Calculated properties

DFT (r2SCAN) run on Sn5Si (No. 10) finished: ρ = 5.27 g/cm³, energy above the convex hull of competing phases = 57 meV per atom, cohesive energy (E_coh) = 3.44 eV atom⁻¹, electronic density of states at the Fermi level N(EF) = 0.04 per eV per atom
hybrid DFT (HSE06) run on BaLaGaReO6 (No. 215) finished: E_form = -2.39 eV atom⁻¹
r²SCAN+rVV10 run on Cs3AuPb2Sn2 (010) surface (No. 59) finished: surface formation energy = 0.32 J m⁻²
r²SCAN+rVV10 run on Tl4SnS3 (No. 130) finished: mean atomic volume = 27.1 Å3/atom; vs observed: volume 27.26 Å³/atom (diffraction)
DFT (r2SCAN) run on Li4O(O2) (No. 62) finished: net spin moment = 0.00 μB per atom
r²SCAN+rVV10 run on AuNbSbTe4 (No. 36) finished: E_form = -0.26 eV atom⁻¹
DFT (r2SCAN) run on Bi2UO6 (Immm), (011) surface finished: VBM depth below vacuum = 5.32 eV
DFT (r2SCAN) run on SrCaAgF5 (No. 33) finished: net spin moment = 0.00 μB per atom
hybrid DFT (HSE06) run on SrMgZr2N4 (No. 166) finished: calculated energy gap = 1.49 eV
r²SCAN+rVV10 run on C3HBN (P-3m1) finished: ρ = 2.16 g/cm³, energy above the convex hull of competing phases = 18 meV per atom, cohesive energy (E_coh) = 6.60 eV atom⁻¹
r²SCAN+U run on CuGa2O4 (Pmma) finished: E_form = -1.75 eV atom⁻¹; vs observed: CuGa2O4 (Fd-3m): formation enthalpy -1228 kJ/mol (298 K)
r²SCAN+rVV10 run on CrRuTe3 (No. 11) finished: ρ = 7.65 g/cm³, energy above the convex hull of competing phases = 83 meV per atom, cohesive energy (E_coh) = 3.93 eV atom⁻¹, electronic density of states at the Fermi level N(EF) = 0.31 per eV per atom